{"compound": "zincblende mercury selenide", "space_group": "F-43m, #216", "system": "(110)-plane biaxial strain: -1%", "method": "r²SCAN", "energy relative to the unstrained cell [meV/atom]": 1.291, "mean in-plane stress, positive in tension [GPa]": -0.708}
{"compound": "TiNbGaAl", "space_group": "Pmmm, #47", "system": "(100)-plane biaxial strain: -1%", "method": "PBEsol", "volume [Å³ per atom]": 15.6}
{"compound": "Ca2La4Sn2CN", "space_group": "I4/mmm, #139", "method": "PBEsol", "formation energy [eV per atom]": -0.77}
{"compound": "LiICl2", "space_group": "R-3m, #166", "method": "PBEsol", "remark": "doubtful: it relaxed to a cell whose proportions differ from the given one's by over 8%; without LO-TO splitting", "highest zone-center phonon [cm⁻¹]": 450}
{"compound": "YGaH6", "space_group": "R-3m", "system": "-1% biaxial strain in the (0001) plane", "method": "r²SCAN", "density of states within about 0.2 eV of the Fermi level [states/eV per atom]": 0.070, "energy relative to the unstrained cell [meV/atom]": 0.948, "mean in-plane stress, positive in tension [GPa]": -1.801}
{"compound": "HfAgZn4", "space_group": "P4/mmm", "method": "PET-MAD-S 1.6 (machine-learned potential)", "bulk modulus [GPa]": 96}
{"compound": "barium aluminate", "space_group": "Ama2, #40", "method": "HSE06", "volume [Å³ per atom]": 14.9, "expt.": "BaAl2O4 (P6322): volume 14.88 Å³/atom (diffraction)"}
{"compound": "MoRu7", "space_group": "Cmm2, #35", "method": "rMS-RPBEl", "density of states within about 0.2 eV of the Fermi level [states/eV per atom]": 0.786}